crystal & space group & system & functional & remark & result & measured \\
\hline
FePtNi6 & Cmcm & under biaxial strain of -0.75% in the (010) plane & PBEsol & - & unit cell dimension a 7.050 angstrom; length of lattice vector b 10.09 angstrom; unit-cell parameter c 4.983 angstrom; density 11.31 g/cm3; mean nearest-neighbor separation 2.461 angstrom; smallest first-neighbour distance of iron 2.447 angstrom & - \\
B12GeC2 & Cm & +1.2% strain applied along the [001] axis & GLLB-SC & doubtful & harmonic mean of the directional hole effective masses 0.809 m_0 & - \\
tetragonal strontium titanate & - & - & r2SCAN & - & me* 0.65 m_0 & electron mass = 1.5 m_e (single crystal, quantum oscillations) \\
CdRuP2 & R3m & - & PET-OMat-S (machine-learned potential) & - & average volume per atom 21.2 Å3/atom & - \\